DFT results

1. PdHF6 (C2/c, No. 15): r2SCAN meta-GGA (remark: the magnetic order is undecided) maximum magnetic moment on an individual atom 0.34 Bohr magnetons, magnetic polarization J 0.00 T, E(lowest non-FM order) − E(FM) -1 meV per magnetic atom
2. InMg2CuSe4 (Cm, No. 8): r2SCAN+rVV10 bulk modulus 55 GPa
3. HgMg2Te3 (Cc, No. 9), temperature: 300, mass of: Hg, mass: 24.3: Boltzmann equation in r2SCAN+rVV10, with Hg's mass set to 24.3 directionally averaged κ_L at 300 K from the r2SCAN phonon BTE with one element's mass altered 3.49 W/(m·K), phonon thermal conductivity κ_ph in the highest-κ direction at 300 K, from the Boltzmann equation with r2SCAN and a modified mass for one element 3.63 W/(m·K), lattice thermal conductivity along the least conductive direction at 300 K (BTE, r2SCAN, one element's atomic mass modified) 3.35 W/(m·K), ratio of maximum to minimum directional lattice thermal conductivity at 300 K from the Boltzmann transport equation with r2SCAN and an altered atomic mass for one element 1.08, κ_lat (avg., isotopically pure, 300 K, r2SCAN-BTE, mass of one element modified) 3.53 W/(m·K), mean fractional linewidth ⟨Γ/ω⟩ at T = 300 K from the phonon BTE (r2SCAN, one element assigned a different mass) 3.15 %
4. BiGa8As7 (F-43m, No. 216): r2SCAN+rVV10 magnetic moment per atom 0.0 μ_B/atom
5. Cr5O12 (Pbcn, No. 60): r2SCAN+U atomic volume 12 Å^3/atom
6. perovskite bismuth indate (Pna21, No. 33): r2SCAN's bands fitted to HSE06's (with spin-orbit coupling) input bandgap (HSE06+SOC) 3.75 eV
7. GaBiTeO6 (P312, No. 149): HSE06 hybrid DFT calculated VBM–CBM gap 3.7 eV [experimental value: band gap 3.49 eV (298 K, UV-vis diffuse reflectance)]
8. KAuSn (Pnma), (112) surface: r2SCAN meta-GGA surface energy γ 0.4 J/m^2
9. alpha-beryllium sulphate: HSE06 hybrid DFT calculated minimum direct band gap 9.52 eV
10. SnBa4S5 (I4, No. 79): r2SCAN+rVV10 volumetric mass density 4.39 g/cm3, decomposition energy (negative if stable) 41 meV/atom, cohesive energy per atom 4.82 eV/atom
11. GdCrB4 (Pbam): r2SCAN meta-GGA atomic volume 10 Å^3/atom
12. Ru5Zr4Y (P4/mmm, No. 123): r2SCAN with the coupling to phonons γ (r2SCAN, with SOC correction if any) 6.77 mJ/(mol K²)
13. Y5ZrN6 (C2/m): r2SCAN meta-GGA shear modulus μ 137.3 GPa, tensile modulus 330 GPa
14. CuRh5Mg6 (Immm, No. 71): r2SCAN meta-GGA magnetic moment per atom 0.0 μ_B/atom
15. NbCu2LaBa2O8 (Ima2, No. 46): r2SCAN+U calculated minimum direct band gap 1.56 eV
16. CrGdF6 (R-3, No. 148): r2SCAN+U bulk modulus 11 GPa
17. SnAc3Se2 (C2/c, No. 15): r2SCAN+rVV10 plasma frequency anisotropy ω_p,mid/ω_p,max along the principal axes 1, solar absorption efficiency of a flat surface 65 %, visible light transmittance of a film 10 nm thick 52 %, quasi-static Q_LSPR (−ε_1/ε_2) at 633 nm 0.00, reflectivity at 633 nm 29 %, difference in %R between polarizations (λ = 633 nm) 0 points
18. Pd4Sr2As3 (I-4m2, No. 119): linear response in r2SCAN EPC constant λ 0.41
19. CuGePS (R3m), temperature: 600, bands: hse06: Boltzmann transport with scattering in proportion to the density of states (r2SCAN's bands fitted to HSE06's, with spin-orbit coupling) Seebeck coefficient S at 600 K and zero doping for a scattering rate proportional to the density of states -313 uV/K
20. TaMgLaSrO6 (P21, No. 4): r2SCAN meta-GGA atomic volume 13 Å^3/atom
21. Al2Ag3Rb (310) (Cmcm, No. 63): r2SCAN meta-GGA surface energy γ 0.7 J/m^2
22. Ru3Zr2Y (P4/mmm, No. 123): r2SCAN meta-GGA magnetic moment per atom 0.0 μ_B/atom
23. Na2PdP (Cmcm): r2SCAN, from the optical spectrum conduction-electron plasma energy 2.74 eV
24. Pd2AsSe (P21/c, No. 14): r2SCAN meta-GGA bulk modulus 101 GPa